Computed values

According to DFT-r2SCAN, Zr2SiGe [Pmn2_1, orthorhombic] (biaxial ε∥ = -2%, (001) plane) has an electronic density of states near the Fermi level (within about 0.2 eV) of 0.237 states/eV per atom.

According to PET-OMat-S (machine-learned potential), LiBeP [P4/nmm] has an elastic stiffness coefficient c44 of 42.62 GPa, a Poisson's ratio (Hill) of 0.192, a speed of sound (longitudinal, polycrystalline) of 7.742 km s⁻¹, a transverse elastic wave velocity in the polycrystal of 4.778 km s⁻¹ and an elastic Debye temperature θD of 667.4 K.

According to DFT-PBEsol, the cadmium zinc oxide CdZnO2 [P3m1, trigonal] has a ΔEf of -1.21 eV atom⁻¹.

At the DFT-PBEsol level, Ca2WReO6 [Fm-3m] shows a density ρ of 7.491 g/cm^3, a nearest-neighbor distance averaged over all atoms of 2.113 Å, a lattice constant a of 7.853 Å and an avg. NN distance at the Ca site (12 neighbors) of 2.777 Å.

According to DFT-PBE, the gold lead tin phosphide Au4PbSnP4 [Amm2, orthorhombic] (biaxial ε∥ = -2.25%, (001) plane) has a lattice constant a of 11.06 Å, a b-axis lattice constant of 3.209 Å, a lattice constant c of 11.66 Å, a density ρ of 9.932 g/cm^3, a nearest-neighbor distance averaged over all atoms of 2.394 Å and a shortest Pb–X distance (X in the first shell) of 2.932 Å.

At the DFT-r2SCAN level, TiSi3O8 [C2, monoclinic] shows a calculated band gap of 4.99 eV.

According to DFT-r2SCAN, InGa2AsSb2 [I-4m2] (+0.5% uniaxial strain along [100]) has a volume of 28.8 A^3/atom.

At the DFT-PBEsol level, GeH4 [Cmcm] shows an electronic density of states near the Fermi level (within about 0.2 eV) of 0.135 states/eV per atom.

According to DFT-PBE, Al2PAs [P3m1, trigonal] (external pressure of 1.5 GPa) has a calculated band gap of 1.59 eV.

According to DFT-PBEsol, Ga5P2As2Sb [I-4m2, tetragonal] has a hole eff. mass (directional harmonic avg.) of 0.103 m_e.

According to WC, Cd4SSeTe2 [P3m1, trigonal] (biaxial ε∥ = +0.75%, (0001) plane) has a strain energy per atom of 0.232 meV atom⁻¹ and a mean in-plane stress σ∥ (positive = tensile) of 0.534 GPa.

At the DFT-PBE level, villiaumite (sodium fluoride) (biaxial ε∥ = +2%, (111) plane) shows a lattice constant a of 4.738 Å, a density ρ of 2.624 g/cm^3, a nearest-neighbor distance averaged over all atoms of 2.369 Å, a shortest Na–X distance (X in the first shell) of 2.369 Å, a longest center-to-vertex distance in the Na coordination polyhedron of 2.369 Å and an ε⊥ (normal to the (111) plane) of -1.385 %. In the lab, unstrained NaF (villiaumite, Fm-3m) shows a density of 2.8021 g/cm³ (X-ray). In the lab, unstrained NaF (villiaumite, rock salt, Fm-3m) shows a = 4.634 Å (298 K, X-ray diffraction).

At the DFT-r2SCAN level, the Pt-In compound Pt2In3 [P-3m1, trigonal] shows an electronic density of states near the Fermi level (within about 0.2 eV) of 0.215 states/eV per atom.

At the r²SCAN+rVV10 level, monoclinic indium monoselenide shows a calculated band gap of 0.91 eV. Experiment gives InSe (R3m) a band gap of 1.35 eV (at an unstated temperature, from exciton peaks in transmission).

At the AM05 level, 4H-zinc sulfide (biaxial ε∥ = -1.6%, (0001) plane) shows a volume of 18.8 A^3/atom. Experiment gives unstrained ZnS (4-layer polytype, P63mc) a volume of 19.81 Å³/atom (diffraction).

At the HSE06@PBE level, a sheet of MoSSe (both in-plane lattice constants changed by +6%) (remark: doubtful) shows an ionization energy of 5.32 eV.

According to PET-MAD-S 1.6 (machine-learned potential), C15 NbCo2 [Fd-3m] has a volume of 12.4 A^3/atom. As measured, NbCo2 (Fd-3m) has a volume of 12.95 Å³/atom (diffraction).

At the DFT (LDA) level, Hg6Se5Te [R3, rhombohedral] (in the Cd6Se5Te lattice) shows a nearest-neighbor distance averaged over all atoms of 2.617 Å and an avg. NN distance at the Hg site (4 neighbors) of 2.640 Å.

According to r²SCAN+rVV10, the cadmium tin selenide CdSnSe2 [P-6m2, hexagonal] has a volume of 33.9 A^3/atom.

At the DFT-r2SCAN level, the Ru-Cu-Al compound Ru3Cu4Al3 [Pm, monoclinic] (external pressure of 10 GPa) shows an electronic density of states near the Fermi level (within about 0.2 eV) of 0.490 states/eV per atom.

According to DFT-PBEsol, the barium calcium titanium oxide BaCaTi2O6 [P4/mmm, tetragonal] (ordered P4/mmm structure with 67% unlike-atom pairs) has an E − E(Fm-3m ordering) of -6.761 meV atom⁻¹.

According to DFT-PBE, Ga7Te10 [R32] (+2% biaxial strain in the (0001) plane) has a hole eff. mass (directional harmonic avg.) of 2.437 m_e, a strain energy per atom of 2.128 meV atom⁻¹ and a mean in-plane stress σ∥ (positive = tensile) of 0.604 GPa.

According to GFN1-xTB (tight binding), TiVC2 [R-3m] (+2% biaxial strain in the (11-20) plane) has a volume of 9.3 A^3/atom.

According to DFT-PBE, rock salt beryllium telluride has a volume of 19.2 A^3/atom.